Simulation summary

formula; space group; expt.; functional; formation energy [eV/atom]
AcSe; Fm3̄m; -; r2SCAN+rVV10; -2.2
Cs16Li16Co7BO32; P1; -; HSE06; -1.5
NaLa₁₀Ru₄Rh₆Si₉; I4mm; -; r2SCAN; -0.8
Ta₄AgSe₂; I4/mmm; -; r2SCAN+rVV10; -0.3
hafnium carbide; P6₃/mmc; HfC (NaCl-type, Fm-3m): formation enthalpy = -208 kJ/mol; r2SCAN; -0.8
InGe₆Se₈; R3̄; -; r2SCAN+rVV10; -0.2
SnNb₅S₁₂; Pmma; -; r2SCAN+rVV10; -1.0
scandium(III) telluride; C2/c; -; r2SCAN; -1.4
Tc₃NiPd₂; Pmmn; -; r2SCAN; -0.1
L11 CoPt; -; CoPt (P4/mmm): formation enthalpy = -25 kJ/mol (thermochemical compilation); r2SCAN; -0.1
AgHg₂Nb₃O₁₀; P3m1; -; HSEsol; -1.9
TlCu₁₆Al₁₅Te₁₆S₁₆; P1; -; B3LYP; -0.8
Ba₂CdO₃; Imm2; -; r2SCAN+rVV10; -2.3
calcium molybdate; Pbcn; CaMoO4 (I41/a): formation enthalpy = -1541.4 kJ/mol (single crystal, 298 K); r2SCAN; -2.7
CsMgScSe₂S; Cmcm; -; r2SCAN+rVV10; -1.8
Cs₃TaO₄; P2₁3; -; r2SCAN+rVV10; -2.5